DFT results

Co2PtTe4 in Fd-3m by DFT-LDA => DOS within ~0.4 eV of EF 0.465 states/eV per atom
Au1 Mo1 Ti2 in Fm-3m, neutral Va_Ti center, 32-atom supercell by hybrid DFT (HSE06) => DOS within ~0.4 eV of EF 0.596 states/eV per atom
ordered W₀.₅Mo₀.₅S₀.₅Se₁.₅ in Pm, atomically thin sheet, 1 monolayer by rev-vdW-DF2 (remark: doubtful) => ionization energy 5.71 eV
C4 N1 Ti2 Zr3 in Imm2 by DFT (r2SCAN) => formation enthalpy -1.21 eV atom⁻¹
ordered PbSe₀.₈Te₀.₂ in I4/mmm, (001)-oriented surface, d_slab = 15.4 Å by DFT (r2SCAN) => electron affinity (EA) 3.78 eV
Ca1 Ir1 O6 Sr3 in R-3c by hybrid DFT (HSE06) => calculated widest band gap in the vicinity of the Fermi level 2.591 eV, calculated E_LUMO − E_HOMO 0.998 eV, maximum site-projected spin moment 0.698 μ_B
Cu3 La3 Ni1 in C2/m, (100)-oriented surface, d_slab = 10.0 Å by hybrid DFT (HSE06) => DOS within ~0.2 eV of EF 0.744 states/eV per atom
γ′-TiCo₃ by DFT (r2SCAN) (remark: doubtful) => V/N 11.5 Å3/atom [experiment: volume 11.80 Å³/atom (diffraction)]
Bi1 O12 Y6 in R-3, S_O center (3-fold site), 4.17% S doping by DFT (r2SCAN) => a-axis lattice constant 9.974 angstrom, c-axis length 9.567 angstrom, average distance from the dopant site to its 3 nearest neighbors 2.315 angstrom, relative change in volume per atom 3.327 %
CaScCu2Ge2 in P-3m1 by DFT (PBEsol) => formation enthalpy -0.61 eV atom⁻¹
Au1 Hf1 Pd2 in P4/mmm, (110)-oriented surface, d_slab = 9.7 Å by DFT (PBEsol) => surface energy 1.46 J m-2
RhSb2 in P21/c, (001) surface, 12.0 Å film by DFT (PBEsol) => workfunction 4.55 eV